First-principles data

1. FeTi₄ (space group I4/m): MACE-MPA-0 (machine-learned potential) compression modulus 132 GPa
2. CoMgGe (space group P4/nmm): PBEsol average volume per atom 15.1 A^3/atom
3. cubic NbBaO₃: PET-OMAD-S (machine-learned potential) longitudinal sound speed in the polycrystalline material 6.635 km/s, S-wave velocity of the polycrystalline material 3.660 km/s, Debye temperature from elastic constants 508.9 K
4. Fe₃Ge (space group Pm3̄m): LDA magnetization M 1.44 μB/atom [experimental value: saturation moment per atom = 1.65 μB (cubic)]
5. CaZnOS (space group P63mc): r²SCAN a-axis lattice constant 3.750 Å, length of lattice vector c 11.33 Å, D_calc 3.694 g/cc, nearest-neighbor distance averaged over all atoms 2.106 Å, distance from oxygen to the closest atom in its first coordination shell 1.897 Å, distance from O to its farthest first-shell neighbor 1.897 Å [experimental value: a = 3.757, c = 11.404 Å, density = 3.66 g/cm³ (hexagonal, calculated from lattice parameters)]
6. V₂ZrC₂ (space group Immm): PET-MAD-S 1.6 (machine-learned potential) average volume per atom 12.5 A^3/atom
7. KSbSe₂ (space group R3̄m): r²SCAN formation energy -0.78 eV/atom
8. cotunnite HfO₂, -3% uniaxial strain along [010], other dimensions held: HSE06+BSE index of refraction at 589 nm (excitons included) 2.344 [experimental value: unstrained HfO2 (phase not stated): refractive index = 1.95 (infrared)]
9. GaIn₃P₃Sb (space group R3m): PET-OMat-S (machine-learned potential) lowest optical phonon frequency at Γ (imaginary shown as negative) 37.96 cm⁻¹
10. Ga₂TeS (space group P3̄m1): r²SCAN+D3(BJ) average volume per atom 25.8 A^3/atom
11. zinc-blende CdS (space group F4̄3m), +2% uniaxial strain along [001]: Stillinger-Weber (force field) average volume per atom 25.1 A^3/atom [experimental value: unstrained CdS (F-43m): volume = 24.81 Å³/atom (diffraction)]
12. AlBaNaH₆ (space group F4̄3m): EV93 (remark: doubtful) average electron effective mass 0.47 m_e
13. Hf3TeSe5 (space group P31m): rev-vdW-DF2 shear modulus (VRH average) 22.75 GPa, aggregate Young's modulus Y (VRH) 55.39 GPa, second-order elastic constant C11 112.2 GPa, second-order elastic constant C12 22.79 GPa, second-order elastic constant C13 9.10 GPa
14. NaCsS (space group P6̄m2): r²SCAN average lattice thermal conductivity at room temperature 1.490 W/m-K, lattice thermal conductivity perpendicular to the c axis at room temperature 1.797 W/m-K, lattice contribution to the c-axis thermal conductivity at room temperature 0.876 W/m-K, Tr(κL)/3 at room temperature with zero isotopic mass variance 1.492 W/m-K
15. PbCdSe2 (space group P-4m2): vdW-DF-C09 average electron effective mass 0.86 m_e
16. GaAlCu₂O₄ (space group P3̄m1), 1 + 1 superlattice: MN15 calculated band-gap energy 5.30 eV [experimental value: CuAl0.5Ga0.5O2 (alloy, R-3m): band gap = 2.84 eV (optical absorption)]
17. ZnMg₃Se₄ (space group R3̄m): PBEsol compression modulus 68 GPa
18. Al₃Ga₄Ba₄Si (space group I4̄2m): PBEsol (remark: doubtful) density of states within about 0.4 eV of the Fermi energy 0.474 states/eV per atom, energy of mixing ΔE_mix (reference states: BaGaAl and BaGaSi, both in space group P4/nmm) 14.11 meV per atom
19. Ti (space group P6/mmm), +2.4% uniaxial strain along [1-100], other dimensions held: PET-MAD-S 1.6 (machine-learned potential) (remark: without LO-TO splitting) highest Γ-point phonon frequency 215 cm⁻¹
20. GaBP₂ (space group R3m): evGW@r²SCAN calculated minimum direct band gap 2.272 eV
21. Ta2WSi6 (space group C222): PET-MAD-S 1.6 (machine-learned potential) shear modulus (VRH average) 145.1 GPa, aggregate Young's modulus Y (VRH) 342.1 GPa, νH 0.179, longitudinal sound speed in the polycrystalline material 6.251 km/s, S-wave velocity of the polycrystalline material 3.909 km/s, Debye temperature from elastic constants 533.5 K
22. K2MgSiS4 (space group I-42m): LDA (remark: doubtful: it includes the strain energy of another functional's geometry) formation energy -1.28 eV/atom
23. Hg₄CdSeTe₄ (space group R3m), +3% biaxial strain in the (11-20) plane: HSE06 calculated band-gap energy 0.00 eV
24. NbLa₂KO₆ (space group C2/m), +3% biaxial strain in the (010) plane, other dimensions held: GW (G0W0@HSE06) calculated band-gap energy 5.82 eV
25. PtTiZr (space group Imma): OFR2 (remark: doubtful: it includes the strain energy of another functional's geometry) formation energy -0.80 eV/atom
26. NaCdAs (space group F-43m): PBEsol shear modulus (VRH average) 25.44 GPa, aggregate Young's modulus Y (VRH) 64.14 GPa, second-order elastic constant C11 80.77 GPa, second-order elastic constant C12 26.57 GPa, second-order elastic constant C44 24.39 GPa, νH 0.261
27. Li₂RbKTe₂ (space group P4mm): PBEsol average volume per atom 30.3 A^3/atom
28. wurtzite ZnTe, +1.2% biaxial strain in the (0001) plane: HSE06 calculated minimum direct band gap 2.215 eV [experimental value: ZnTe (P63mc): band gap = 2.3 eV (nanostructure, micro-photoluminescence of single nanowires at room temperature)]
29. GaInCu₂Se₂S₂ (space group Fmm2): HSE06 formation energy -0.64 eV/atom
30. Mo₂CSi (space group P6₃/mmc): HSE12 average volume per atom 12.5 A^3/atom
31. Pt₃NiTa₆ (space group Amm2): PBEsol distance from Pt to its farthest first-shell neighbor 3.289 Å
32. Cd₂BeO₃ (space group Imm2): PET-OMat-S (machine-learned potential) lowest optical phonon frequency at Γ (imaginary shown as negative) 70.79 cm⁻¹